| Crystal | Space group | System | Method | Volume [Å³/atom] | measured |
|---|---|---|---|---|---|
| Al(OH)3·H2O | Pc, #7 | - | r2SCAN+D4 | 6.5 | - |
| NaPS2 | Cc | - | HSE06 | 23.6 | - |
| RbRu2O5(OH) | Imm2, #44 | - | r2SCAN+rVV10 | 11.6 | - |
| Ba2LuNbO6 | Fm-3m, #225 | - | r2SCAN | 14.7 | - |
| GeICl | P4mm, #99 | - | rev-vdW-DF2 | 33.4 | - |
| SiB2P2 | P1, #1 | without spin polarization | r2SCAN | 13.1 | - |
| Tl3ScF6 | Imm2, #44 | - | r2SCAN | 18.4 | - |
| BaLa2U2O10 | R-3m | - | r2SCAN | 14.6 | - |
| NaCeTe2 | I41/amd, #141 | - | r2SCAN | 33.8 | - |
| CoMnSe2 | Cm | - | r2SCAN | 20.7 | - |
| ZnIr2Te4 | Fd-3m, #227 | - | r2SCAN | 25.4 | - |
| BiCdO2Cl | P21/m | - | HSE06 | 19.6 | volume 18.65 Å³/atom (293 K, diffraction) |
| LiBaNbO4 | I-4, #82 | - | PBE | 17.0 | - |
| Rh12As7 | P-6 | - | PBE | 14.8 | - |
| Pb2MgF6 | Imm2 | - | HSE06 | 14.2 | - |
| orthorhombic TlI | - | - | r2SCANh | 40.3 | volume 38.86 Å³/atom (diffraction) |